Calculated properties

With r²SCAN, we obtain for tetragonal Au<sub>5</sub>InF<sub>8</sub> (I-4) (in the unit cell of Ag<sub>5</sub>InF<sub>8</sub>) a D(E) averaged from about 0.4 eV below to about 0.4 eV above E<sub>F</sub> of 0.390 states/eV per atom.
Calculations on Ag2MnSnSe4 (I-42m) with r²SCAN yield a mass density of 5.412 g/cm³, an average nearest-neighbor distance of 2.578 Å, a cell length a of 5.898 Å, a c of 12.44 Å and a mean bond length between the Mn site and its 4 nearest neighbours of 2.555 Å.
Calculations on trigonal KScSe<sub>2</sub> (P-3m1) with GW (G0W0@HSE06) yield a calculated band gap of 3.27 eV.
With GGA-PBEsol, we obtain for monoclinic PdPtZn<sub>10</sub> (C2/m) a lowest optical-branch frequency at the BZ center (negative for an imaginary mode) of 60.47 cm⁻¹.
Calculations on triclinic Se<sub>5</sub>S<sub>3</sub> (P1) (at 2 GPa) with r2SCAN+D3(BJ) yield an average volume per atom of 24.8 A^3/atom.
Calculations on trigonal LaAu<sub>2</sub>AgAl<sub>2</sub> (P-3m1) with OFR2 yield a D(E) averaged from about 0.2 eV below to about 0.2 eV above E<sub>F</sub> of 0.492 states/eV per atom.
With MACE-MPA-0 (machine-learned potential), we obtain for rhombohedral Cu<sub>3</sub>VS<sub>3</sub>Se (R3m) an average volume per atom of 20.6 A^3/atom.
With GGA-PBEsol, we obtain for CuGeAsTe (R3m) a Debye temperature derived from elastic moduli of 208.4 K.
Calculations on rhombohedral Ge<sub>3</sub>InGaTe<sub>6</sub> (R3m) with rVV10 yield a D(E) averaged from about 0.4 eV below to about 0.4 eV above E<sub>F</sub> of 0.341 states/eV per atom.
Calculations on zinc-blende beryllium telluride (shear strain of +3.38% between the [110] and [001] directions) with HSE yield a calculated minimum vertical band gap of 4.091 eV. As measured, unstrained BeTe (zinc blende, F-43m) has a smallest direct gap of 4.1 eV (300 K, optical reflection).
Calculations on SrPt2ZnAl (I-4m2) with rev-vdW-DF2 yield a D(E) averaged from about 0.2 eV below to about 0.2 eV above E<sub>F</sub> of 0.412 states/eV per atom.
Calculations on orthorhombic La<sub>2</sub>Cu<sub>2</sub>Sn (Immm) with GGA-PBEsol yield a D(E) averaged from about 0.2 eV below to about 0.2 eV above E<sub>F</sub> of 0.769 states/eV per atom, a G<sub>VRH</sub> of 29.38 GPa, a Young's modulus E in the Hill approximation of 77.69 GPa, a direction-averaged ω<sub>p</sub> of 3.313 eV, a directionally averaged resistivity–mean free path product of 17.83 10⁻¹⁶ Ω m² and a VRH Poisson's ratio of 0.322.
Calculations on WZ indium monophosphide (shear strain of +1.5% between the [11-20] and [0001] directions) with PET-OMAD-S (machine-learned potential) (remark: without LO-TO splitting) yield a highest optical phonon frequency at Γ of 321 cm⁻¹. When unstrained InP (zinc blende, F-43m) is measured, the highest zone-centre phonon is 302 cm⁻¹ (confocal micro-Raman).
With optB88-vdW, we obtain for AlSiP (R3m) (remark: doubtful: it includes the strain energy of another functional's geometry) a formation energy from the elements of -0.43 eV atom⁻¹.
With r2SCAN-L, we obtain for monoclinic Cu<sub>3</sub>Sc<sub>2</sub>AlO<sub>6</sub> (C2/m) (remark: doubtful: it includes the strain energy of another functional's geometry) a formation energy from the elements of -2.41 eV atom⁻¹.
Calculations on Cs3K2AgSb2 (R-3m) with r²SCAN yield an average volume per atom of 41.8 A^3/atom.
With r2SCAN+rVV10, we obtain for tetragonal CaAuMnSi<sub>2</sub> (I-4m2) a D(E) averaged from about 0.2 eV below to about 0.2 eV above E<sub>F</sub> of 0.290 states/eV per atom, a DOS spin polarization near E<sub>F</sub> of -5.61 % and a largest local spin magnetic moment μ<sub>spin</sub> of 3.829 μ_B.
Calculations on rhombohedral In<sub>5</sub>Al<sub>2</sub>P<sub>4</sub>As<sub>3</sub> (R3m) ((0001) plane strained biaxially by +1.6%) with GFN1-xTB (tight binding) yield a strain energy per atom of 4.246 meV per atom and an average of the two in-plane principal stresses (tension taken as positive) of 1.665 GPa.
Calculations on orthorhombic tellurium(IV) oxide (P2<sub>1</sub>2<sub>1</sub>2<sub>1</sub>) with HSE yield a calculated band gap of 4.24 eV. Experimentally, TeO2 (amorphous) has an optical gap of 3.44 eV.
Calculations on rhombohedral GaBP<sub>2</sub> (R3m) with LDA (remark: without LO-TO splitting) yield a highest optical phonon frequency at Γ of 732 cm⁻¹.
With r²SCAN, we obtain for monoclinic MgCd<sub>2</sub>ZnSe<sub>4</sub> (Pm) (at 1 GPa) a d<sub>max</sub> from Mg to its first coordination shell of 2.605 Å and a volumetric change of -1.786 %.
With r2SCAN+D3(BJ)-ATM, we obtain for tetragonal CdSnZn<sub>2</sub>Te<sub>4</sub> (I-4) (-1.5% uniaxial deformation along [001]) an average volume per atom of 33.5 A^3/atom.
With MS2, we obtain for cubic TiAuGa (F-43m) ((001) plane strained biaxially by -1.2%) a strain energy per atom of 2.704 meV per atom and an average of the two in-plane principal stresses (tension taken as positive) of -1.727 GPa.
Calculations on δ′-niobium(III) nitride (P6<sub>3</sub>/mmc) with SCAN yield an average volume per atom of 10.6 A^3/atom. In the lab, it shows a volume of 10.55 Å³/atom (diffraction).